Calculated properties

trigonal WMoTa2S8 (P3m1, no. 156), -1.5% biaxial strain in the (0001) plane by PBE+D3(BJ) → average volume per atom 17.6 Å^3/atom
B2 MgAu by r²SCAN+rVV10 → average volume per atom 17.3 Å^3/atom; vs experiment: volume 17.48 Å³/atom (diffraction)
tetragonal La6AlPb (P4/mmm, no. 123) by GGA-PBE → average volume per atom 32.1 Å^3/atom
FePd (Pm-3m) by r²SCAN (remark: not the ground state) → average volume per atom 14.0 Å^3/atom